| formula | space group | system | method | remark | result | experiment |
|---|---|---|---|---|---|---|
| Li₂TaNbO₆ | R3, No. 146 | (0001)-plane biaxial strain: +1.5% | HSE06@PBE | - | calculated smallest valence-to-conduction band gap at the same k-point 5.431 eV | - |
| Hf₂ZrSiO₈ | I4̄m2, No. 119 | (001)-plane biaxial strain: +0.75% | PET-OMat-S (machine-learned potential) | - | V/N 12.4 Å³ per atom | - |
| ordered HgS₀.₅Se₀.₅ | P3m1, No. 156 | in the unit cell of Cd₂SSe | PBEsol | without LO-TO splitting | ω_max(Γ) 255 cm⁻¹ | - |
| elemental manganese (Mn) | Fm3̄m, No. 225 | - | LDA | - | bulk modulus B 347 GPa | Mn (I-43m): bulk modulus = 119 GPa (298 K) |
| Sn2GeSiTe8 | Pmmm | - | r2SCAN | - | calculated energy gap 0.00 eV | - |
| MgHf₂O₅ | Cmcm, No. 63 | - | SevenNet-0 (machine-learned potential) | - | lowest optical-branch frequency at the BZ center (negative for an imaginary mode) 62.32 cm⁻¹ | - |
| Hg₂Zn₂S₃Te | P3m1, No. 156 | - | PBEsol | - | calculated energy gap 0.00 eV | - |
| Ba2FeReO6 | I4/mmm | - | r2SCAN | - | magnetization M 0.30 μB/atom | saturation moment per atom = 0.3 μB (high-field magnetization) |
| CoAgCu₆ | P4/mmm, No. 123 | (001)-plane biaxial strain: -1% | PBE | - | a-axis length 3.667 Å; length of lattice vector c 7.412 Å; volumetric mass density 9.129 g cm⁻³; mean nearest-neighbor separation 2.547 Å; shortest Ag–neighbor distance in the first coordination shell 2.593 Å; maximum first-shell Ag–neighbour separation r_max 2.685 Å | - |
| 19H-carborundum | - | - | r2SCAN+D4 | doubtful: it includes the strain energy of another functional's geometry | ΔH_f -0.38 eV per atom | SiC (β, cubic, F-43m): formation enthalpy = -65.3 kJ/mol (298 K) |
| ordered Cd₀.₈Hg₀.₂Se | I4̄m2, No. 119 | (100)-plane biaxial strain: +3% | r2SCAN+rVV10 | - | calculated energy gap 0.34 eV | - |
| Sn2ZrSe6 | - | sheet | PBE | doubtful: it includes the strain energy of another functional's geometry | ΔH_f -0.63 eV per atom | - |
| SnGeC14 | P-42m | - | PBE | - | Hill-averaged shear modulus G_H 248.6 GPa; isotropic Young's modulus in the Voigt–Reuss–Hill (VRH) scheme 580.5 GPa; C11 586.6 GPa; C12 141.0 GPa; C13 144.6 GPa | - |
| ilmenite-type magnesium metasilicate | - | at 2.5 GPa | PBEsol | - | H − H(Cm) -289.3 meV atom⁻¹ | - |
| ScGaAs2 | P3m1 | at 4 GPa | PET-MAD-S 1.6 (machine-learned potential) | - | V/N 24.2 Å³ per atom | - |
| HoFe₂Ga₃ | Cmcm, No. 63 | - | PBE | - | a-axis length 9.347 Å; b 8.027 Å; length of lattice vector c 5.197 Å | - |
| wurtzite gallium monoarsenide | P6₃mc, No. 186 | - | GW (G₀W₀@PBE) | - | calculated smallest valence-to-conduction band gap at the same k-point 0.839 eV | GaAs (cubic, F-43m): band gap = 1.42 eV (direct) |
| ordered CdS₀.₅Se₀.₅ | P4̄m2, No. 115 | under uniaxial strain of -1% in the [100] direction | PET-OMat-S (machine-learned potential) | - | V/N 27.9 Å³ per atom | - |
| In4SeS3 | P3m1 | - | PBE+D3(BJ) | - | calculated smallest valence-to-conduction band gap at the same k-point 0.667 eV | - |
| Sr₂LaRuO₆ | R3̄, No. 148 | - | PBEsol | not the ground state; doubtful: the gap is so narrow that the bands may be inverted | direction-averaged hole mass m_h (harmonic mean) 3.552 m₀ | - |
| Li₆AsPO₈ | P23, No. 195 | - | mBJ | - | calculated energy gap 6.92 eV | - |
| InGaSSe | P6̄m2, No. 187 | - | PBE+D3(BJ) | - | a-axis length 3.806 Å; length of lattice vector c 16.10 Å; volumetric mass density 4.858 g cm⁻³; mean nearest-neighbor separation 2.510 Å; shortest In–neighbor distance in the first coordination shell 2.612 Å; maximum first-shell In–neighbour separation r_max 2.778 Å | - |
| rock-salt silver monochloride | - | - | PBEsol | - | calculated energy gap 0.94 eV | band gap = 3.25 eV (NaCl structure, indirect, at low temperature) |
| Nb₆AlSb | Pm3̄, No. 200 | - | PBE | - | ΔH_f -0.23 eV per atom | - |